Simulation summary

Ti2Mo2CN (I-4m2), at 12 GPa
functional: PBE
cell volume per atom: 12.1 Å3/atom

ordered Mg0.25Zn0.75O (P3m1, #156)
functional: MACE-MPA-0 (machine-learned potential)
enthalpy of formation: -1.87 eV per atom

α-GaN
functional: GFN1-xTB (tight binding)
remark: without LO-TO splitting
maximum zone-center phonon frequency (no LO-TO splitting): 461 cm^-1
experiment: highest zone-centre phonon = 692 cm⁻¹ (300 K, inelastic x-ray scattering)

CoIr (R-3m, #166), +2.4% axial strain along [0001] at fixed cross-section
functional: PBEsol
density of states within about 0.4 eV of the Fermi energy: 1.252 states/eV per atom
largest single-site spin moment (m_max): 1.685 Bohr magnetons
energy relative to the unstrained structure: 11.28 meV per atom
uniaxial stress σ (positive in tension): 12.44 GPa